Compound; Symmetry; System; lab value; Theory; Remark; Volume per atom [Å3/atom]
monoclinic W2GeSi3; Cm, No. 8; -1% uniaxial strain parallel to [001]; -; PET-MAD-S 1.6 (machine-learned potential); -; 13.7
trigonal Ge2ScGaS5; P3m1, No. 156; at a pressure of 2 GPa; -; rev-vdW-DF2; -; 19.2
tetragonal AlScYLaO6; I-4, No. 82; -; -; GGA-PBEsol; -; 11.5
Cr2AlNbTe6; R3; -; -; PET-OMat-S (machine-learned potential); -; 25.5
monoclinic Al2Ga2N3Sb; Pm, No. 6; -; -; GGA-PBEsol; -; 14.4
cubic Cd3GaN (cadmium gallium nitride); Pm-3m, No. 221; -; -; r²SCAN; -; 19.4
delafossite PdCoO2; R-3m; -; -; GGA-PBE; -; 10.6
alpha′-Ag3In; Pm-3m; -; volume 17.79 Å³/atom (diffraction); GGA-PBEsol; -; 17.7
tetragonal Hf-Nb-Ni compound HfNbNi2; P4/mmm, No. 123; at a pressure of 9 GPa; -; GGA-PBEsol; -; 14.1
rhombohedral Ta2SSe3; R3m, No. 160; (0001)-plane biaxial strain: -1.5%; -; PBE+D3(BJ); -; 20.1
In4Ga2P3As3; Cm; -1.5% uniaxial strain along [001]; -; MACE-MPA-0 (machine-learned potential); -; 26.0
tetragonal Sr2TiRuO6 (strontium titanium ruthenium oxide); I4/m, No. 87; (001)-plane biaxial strain: -1.6%; -; GGA-PBEsol; -; 11.6
Nb3N2; R-3m; -; -; GGA-PBE; -; 12.6
rocksalt potassium bromide; Fm-3m, No. 225; -; volume 35.94 Å³/atom (diffraction); r²SCAN; -; 36.1
rock-salt SnS; Fm-3m; -; volume 24.39 Å³/atom (diffraction); GGA-PBEsol; -; 23.5
Gd2ZnP3; Pnma; -; -; PBE+U; -; 20.9
tetragonal Mg-Pb compound MgPb; P4/mmm, No. 123; (001)-plane biaxial strain: +3.6%; -; GGA-PBE; -; 26.8
monoclinic ReTcB4 (rhenium technetium boride); C2/m, No. 12; (001)-plane biaxial strain: +1.5%; -; MACE-MPA-0 (machine-learned potential); -; 9.2
orthorhombic PtTiSiGe; Pmn21, No. 31; +1% uniaxial strain parallel to [100]; -; SCAN; -; 15.6
rhombohedral Mg4AlSb (magnesium aluminum antimonide); R-3m, No. 166; -; -; GGA-PBEsol; -; 25.0
trigonal AlGa2P2As; P3m1, No. 156; (0001)-plane biaxial strain: -2.4%; -; GGA-PBE; -; 20.9
zincblende cadmium monosulfide; -; -; volume 24.81 Å³/atom (diffraction); LAK; -; 26.6
columbium (Nb); -; -; volume 17.98 Å³/atom (diffraction); GGA-PBE; -; 18.2
orthorhombic In2SeS; Pmn21, No. 31; (001)-plane biaxial strain: -0.8%; -; GGA-PBE; -; 27.3
RhCoAs; Pnma; -; volume 12.99 Å³/atom (diffraction); GGA-PBE; -; 13.2
rhombohedral HgB2TiO6; R-3, No. 148; (0001)-plane biaxial strain: +0.75%; -; GGA-PBE; -; 10.9
trigonal GeSi3O8; P312, No. 149; P312-type order, 50% pairs of dissimilar atoms; -; GGA-PBEsol; -; 16.2
monoclinic Ga2Al2SnO8 (gallium aluminum tin oxide); C2/m, No. 12; -; -; PET-OMAD-S (machine-learned potential); -; 11.0
orthorhombic Sr2Cu3O5 (strontium copper oxide); Immm, No. 71; (100)-plane biaxial strain: -3%; -; PET-OMAD-S (machine-learned potential); -; 11.7
monoclinic MnZnSeTe; Pm, No. 6; -; -; GGA-PBEsol; -; 20.4
HfZr2N3; P21/m; +0.5% uniaxial strain along [100]; -; GGA-PBE; -; 12.0
rhombohedral bismuth iron oxide; -; -; volume 12.36 Å³/atom (296 K, diffraction); PET-OMat-S (machine-learned potential); not the ground state; 12.9